PET-MAD-S 1.6 (machine-learned potential) gives AgAuSc (I4mm) (ε_[110] = -2%, uniaxial) (remark: without LO-TO splitting) a highest optical phonon frequency at Γ of 218 cm⁻¹. PET-OMat-S (machine-learned potential) gives Hg4BeSe2Te3 (Imm2) (remark: without LO-TO splitting) a highest optical phonon frequency at Γ of 406 cm⁻¹. DFT-PBEsol predicts that Mn2HgCdTe4 (P3m1) (remark: not the ground state) has a volume of 32.4 Å³ per atom. DFT-r2SCAN gives face-centered cubic Ir ((111) in-plane biaxial strain of +1.6%) a N(E) within ~0.2 eV of EF of 0.930 states/eV per atom, a Fermi velocity averaged over the Fermi surface of 7.783 10⁵ m/s, a direction-averaged ωp of 10.56 eV, a ħω_p,ab of 10.58 eV, a ħω_p,c of 10.54 eV and a (ρλ)_avg over directions of 3.783 10⁻¹⁶ Ω m². In the lab, Ir (Fm-3m) shows a product of resistivity and mean free path of 3.8 10⁻¹⁶ Ω m² (film, 295 K, by Fuchs' model, Fuchs-Sondheimer fit of resistivity against thickness). BLYP+D3 predicts that MgO (P42/mnm) (uniaxially strained by -1.5% along [110], zero transverse strain) has a strain energy of 1.537 meV atom⁻¹ and a longitudinal stress in uniaxial tension (+) or compression (−) of -2.574 GPa. SG4 gives PbSe2 (Pnnm) a formation energy per atom of -0.22 eV atom⁻¹. DFT-PBEsol predicts that YAl5 (P4/mmm) (remark: without LO-TO splitting) has a highest optical phonon frequency at Γ of 331 cm⁻¹. SCAN gives Bi2Mg2Sr (I4/mmm) a formation energy per atom of -0.61 eV atom⁻¹. DFT-PBEsol gives SrBe2As2 (P-3m1) a θD^el of 376.7 K. DFT-r2SCAN gives GeO2 (Ima2) (+2% uniaxial strain along [100], other dimensions held) (remark: doubtful: two programs disagree under PBEsol) an average nearest-neighbour interatomic distance of 1.741 Å, a min. Ge–1NN distance of 1.733 Å and a maximum distance from Ge to its first-shell neighbors of 1.755 Å. DFT-PBEsol gives CuMo2Nb (P4/mmm) a volume of 14.9 Å³ per atom. DFT-HSE06 gives ZnCdNa2P2 (P-6m2) a calculated direct band gap of 1.050 eV. DFT-PBEsol gives AuSr2O2F (R-3m) a formation energy per atom of -2.38 eV atom⁻¹. r²SCAN+D3(BJ)-ATM predicts that AgCuCdSnSeS3 (P1) (+1.5% biaxial strain in the (010) plane) has a volume of 23.5 Å³ per atom. HISS gives VLuN2 (P63/mmc) (remark: without LO-TO splitting) a highest optical phonon frequency at Γ of 763 cm⁻¹. GFN1-xTB (tight binding) predicts that Al3Ga2InP6 (P-4m2) has an elastic tensor component C44 of 44.29 GPa, a νH of 0.291, a HV (empirical estimate) of 5.225 GPa, a longitudinal acoustic velocity (polycrystalline average) of 6.041 km s⁻¹, a transverse elastic wave velocity in the polycrystal of 3.279 km s⁻¹ and a θD^el of 386.4 K. DFT (LDA) gives In3ZrHf2Mg6 (C2/m) (under 6 GPa pressure) a calculated electronic band gap of 0.00 eV. DFT-HSE06 gives Au2RhRu (I-4m2) a calculated electronic band gap of 0.00 eV. r²SCAN+rVV10 gives ZnPbTe2 (P3m1) a mh* (harmonic average over directions) of 0.214 mₑ. PET-OMat-S (machine-learned potential) predicts that Pt6AuAs (Fm-3m) has a GH of 17.96 GPa, a Hill-averaged Young's modulus of 52.36 GPa, an elastic tensor component C11 of 217.2 GPa, an elastic tensor component C12 of 198.8 GPa, an elastic tensor component C44 of 27.99 GPa and a νH of 0.457. DFT (LDA) predicts that ordered Sn0.5Ge0.5O (P4mm) (remark: doubtful: the cell and its end members may not have kept one structure) has a formation energy referenced to the P4/nmm phases of SnO and GeO of 12.14 meV atom⁻¹. r²SCANh predicts that rutile MgF2 (P42/mnm) (started as rutile) has a calculated electronic band gap of 9.19 eV. In experiments on it, the band gap is 12.0 eV. SCAN+rVV10 gives Au2HgSiS3Te (Cm) (+2.25% biaxial strain in the (001) plane, other dimensions held) a strain energy of 4.991 meV atom⁻¹ and an average in-plane normal stress (+ tensile, − compressive) of 1.405 GPa. OFR2 gives ordered MgS0.4Te0.6 (I-4m2) (applied [110]–[001] shear of +1.8%) a strain energy of 0.504 meV atom⁻¹ and a shear stress of 0.359 GPa.